compound & space group & system & expt. & method & remark & result \\
\hline
CaBe$_2$P$_2$ & No. 164 & - & - & r²SCAN & - & density 2.49 g/cm³; energy above competing phases -120 meV/atom; cohesive energy 4.15 eV/atom \\
Rh$_3$CuAl$_2$ & No. 123 & (102) surface plane & - & r²SCAN & - & work function 4.69 eV \\
Bi3SbTe6 & R3m & - & - & r²SCAN+rVV10 & - & static permittivity 92.6 \\
AlTi$_4$Se$_8$ & No. 216 & - & - & Meep, on r²SCAN & - & wire-grid extinction ratio at 248 nm 30.0 dB; wire-grid transmittance at 248 nm 45 % \\
ordered CdSn$_{0.5}$Si$_{0.5}$P$_2$ & No. 82 & (100) surface plane & - & r²SCAN & - & surface energy 0.90 J/m² \\
AgHg2BS4 & Pmn21 & (100) surface & - & r²SCAN & - & surface energy 0.21 J/m² \\
Pt & Fm-3m & - & volume = 15.09 Å³/atom (diffraction) & r²SCAN+rVV10 & - & volume 15.1 Å³ per atom \\
X2-Y2SiO5 & C2/c & - & thermal conductivity = 4.4 W/(m K) (295 K) & Boltzmann equation in r²SCAN & - & share of the lattice thermal conductivity that is tunnelling between modes at 300 K by the Boltzmann equation in r2SCAN 13.00 %; ratio of the best direction's lattice thermal conductivity to the worst's at 300 K by the Boltzmann equation in r2SCAN 1.10; lattice thermal conductivity in its worst direction at 300 K by the Boltzmann equation in r2SCAN 3.59 W/(m K); mean width of the phonons, as a share of their frequency, at 300 K by the Boltzmann equation in r2SCAN 1.80 %; mean lattice thermal conductivity at 300 K by the Boltzmann equation in r2SCAN 3.75 W/(m K); mean lattice thermal conductivity in r2SCAN at 300 K in grains of 20 nm 1.92 W/(m K) \\
Sr3Zn4 & Immm & spin-orbit: if heavy & - & r²SCAN & - & phonon-limited resistivity at 300 K along the best direction 32.35 μΩ cm; ratio of the highest to the lowest resistivity by direction 1.88; phonon-limited resistivity at 77 K by Ziman's formula in r2SCAN, with any correction for spin-orbit coupling 9.03 μΩ cm; rise of the phonon-limited resistivity with temperature at 300 K in r2SCAN, with any correction for spin-orbit coupling 0.343 % per K; Drude lifetime of the electrons at 300 K in r2SCAN, with any correction for spin-orbit coupling 7.1 fs; plasma energy in r2SCAN, with any correction for spin-orbit coupling 4.00 eV \\
Tm$_3$B$_5$O$_{12}$ & No. 53 & - & - & GGA-PBEsol & - & density 6.95 g/cm³; energy above competing phases 4 meV/atom \\
Cd2Sn2AsP3 & C2 & temperature: 900, bands: hse06, doping: 19 & - & Boltzmann transport at a constant relaxation time (r²SCAN's bands fitted to HSE06's, with spin-orbit coupling) & - & Seebeck coefficient with 10¹⁹ electrons per cm³ at 900 K from the bands alone -147 μV/K; conductivity mass with 10¹⁹ electrons per cm³ at 900 K 0.12 mₑ; complexity factor with 10¹⁹ electrons per cm³ at 900 K 0.7; peak power factor with electrons at 900 K for 10 fs 5.1 μW/(cm K²); peak power factor with electrons at 900 K for 10 fs along the best axis 5.2 μW/(cm K²); ratio of the best axis's peak power factor with electrons at 900 K to the worst axis's at that doping 1.0 \\
PbSb$_2$Te$_4$ & No. 166 & (0001) surface plane & - & band alignment in G0W0 (on r²SCAN's bands) & - & ionisation energy by G0W0 5.26 eV; electron affinity by G0W0 4.67 eV \\
BiSb$_3$Se$_6$ & No. 160 & - & - & HSE06+D3 & - & calculated band gap 0.19 eV \\
Sr$_3$MoO$_6$ & No. 14 & - & - & HSE06 & - & calculated least direct gap 3.97 eV; density 5.17 g/cm³; energy above competing phases 7 meV/atom \\
Bi2Sb2Te3 & R-3m & - & - & r²SCAN+rVV10, at 300 K with vibrations & - & volume at 300 K with vibrations by r2SCAN 33.86 Å³ per atom \\
SrIn$_2$N$_2$ & No. 166 & - & - & perturbation theory (r²SCAN) & - & electronic permittivity, as AMSET was given it 8.5 \\
In$_2$SnSe & No. 122 & - & - & r²SCAN & - & volume 33.1 Å³ per atom \\
Ag$_2$CrO$_2$ & No. 164 & temperature: 300, mass of: Ag, mass: 300.0 & - & Boltzmann equation in r²SCAN, with Ag's mass set to 300 & without scattering by electrons or spins; metallic, and in good metals electrons carry most of the heat; the lattice part leaves out scattering by electrons, so may be too high & lattice thermal conductivity along b at 300 K by the Boltzmann equation in r2SCAN, with one element's mass changed 21.54 W/(m K); lattice thermal conductivity along c at 300 K by the Boltzmann equation in r2SCAN, with one element's mass changed 2.06 W/(m K) \\
Dy$_2$SnS$_5$ & No. 55 & - & - & r²SCANh & - & energy of formation -1.70 eV per atom \\
KAu$_5$ & No. 191 & element: Au & - & r²SCAN & - & quadrupole splitting of ¹⁹⁷Au 3.12 mm/s \\
MgMnP$_2$O$_7$ & No. 5 & - & - & r²SCAN+U & - & net moment 0.00 μB per atom \\
Mg$_2$GaAsN$_4$ & No. 31 & - & - & r²SCAN & - & density 4.40 g/cm³; energy above competing phases 14 meV/atom; cohesive energy 4.18 eV/atom \\
dihafnium nitride (Hf$_2$N) & No. 58 & - & - & r²SCAN+rVV10 & - & volume 15.2 Å³ per atom \\
bismuth niobate (BiNbO$_4$) & No. 2 & - & - & HSE06 & - & energy of formation -2.13 eV per atom \\